At the r2SCAN meta-GGA level, thiospinel NiCo<sub>2</sub>S<sub>4</sub> shows a formation energy of -0.54 eV per atom.
According to DFT (PBE), Er<sub>4</sub>Mg<sub>3</sub>In [Im-3m] (nonmagnetic calculation) has a formation energy of -0.19 eV per atom.
At the r2SCAN meta-GGA level, NaBaTa<sub>2</sub>O<sub>6</sub> [P4/mmm] shows a formation energy of -3.02 eV per atom.
According to r²SCAN+rVV10, K<sub>2</sub>La<sub>2</sub>Ti<sub>3</sub>O<sub>10</sub> [I4/mmm] has a formation energy of -3.38 eV per atom.
According to r²SCAN+U, MnAsO<sub>2</sub>F [Pmn2<sub>1</sub>] has a formation energy of -1.88 eV per atom.
According to HSE06 hybrid DFT, K<sub>2</sub>ZnS<sub>2</sub> [Ibam] has a calculated least direct gap of 3.91 eV. Experiment gives K2ZnS2 (Ibam) a band gap of 3.9 eV (powder, diffuse reflectance).
At the r²SCAN+rVV10 level, KPt<sub>2</sub>Be [R-3m] shows a formation energy of -0.18 eV per atom.
At the DFT (PBE) level, Ta<sub>3</sub>Ni<sub>3</sub>IrB<sub>2</sub> [Amm2] shows a formation energy of -0.56 eV per atom.
At the r2SCAN meta-GGA level, Rb<sub>3</sub>Au<sub>3</sub>Sb<sub>2</sub> [R-3m] shows a volume of 33.6 Å³ per atom. Experiment gives it a volume of 32.49 Å³/atom (diffraction).
At the r²SCAN+rVV10 level, TiCl<sub>3</sub> [C2/m] shows a net magnetic moment of 0.25 μB per atom.
According to r²SCAN+U, Cs4Mn2PdF12 [I41/amd] has a largest atomic moment of 3.23 μB, a magnetisation of 0.00 T and a lead of parallel spins over the best other order of -3 meV per magnetic atom.
At the r2SCAN meta-GGA level, NaPb<sub>2</sub>GdTe<sub>4</sub> [I4/mmm] shows a net magnetic moment of 0.00 μB per atom.
According to r2SCAN meta-GGA, TiNbAl6 [Cmmm] has a density of 4.00 g/cm³, a cohesive energy of 4.54 eV/atom and a states at Fermi level of 0.28 per eV per atom.
At the DFT (PBE) level, KBF<sub>4</sub> [F-43m] shows a density of 2.07 g/cm³, an energy above competing phases of 44 meV/atom and a cohesive energy of 4.94 eV/atom. Experimentally, KBF4 (Pnma) has a density of 2.56 g/cm³.
According to r²SCANh, AgNbO3 [Pm-3m] has a calculated band gap of 2.58 eV. In experiments on AgNbO3 (phase not stated), the band gap is 2.86 eV.
According to r2SCAN meta-GGA, MgMn<sub>2</sub> [P6<sub>3</sub>/mmc] has a formation energy of 0.04 eV per atom.
According to r2SCAN meta-GGA, EuSbO<sub>4</sub> [P2<sub>1</sub>/c] has a formation energy of -2.29 eV per atom.
According to r2SCAN meta-GGA, Na<sub>2</sub>AuSb [Cmcm] has a density of 5.89 g/cm³, an energy above competing phases of -51 meV/atom and a cohesive energy of 2.58 eV/atom.
According to DFT (PBE), ThSbAs [P4/nmm] has a net magnetic moment of 0.00 μB per atom.
At the r²SCAN+rVV10 level, LiTl2AlF6 [Fm-3m] shows a formation energy of -3.00 eV per atom.
At the r2SCAN meta-GGA level, MnCo3N [P4/mmm] shows a net magnetic moment of 1.70 μB per atom.
At the DD-r²SCANH with spin-orbit coupling level, SrAgTeF [P4/nmm] shows an excess of the least direct gap over the band gap by DD-r2SCANH of 0.00 eV.
At the r2SCAN meta-GGA level, NiAs-type CrSe [P63/mmc] shows a density of 5.65 g/cm³, an energy above competing phases of 38 meV/atom, a cohesive energy of 3.69 eV/atom and a states at Fermi level of 0.31 per eV per atom. Experiment gives it a density of 6.1 g/cm³ (hexagonal, 298 K).
According to DFT (PBE), eta-Fe<sub>2</sub>C has a shear modulus of 102 GPa and a Young's modulus of 266 GPa.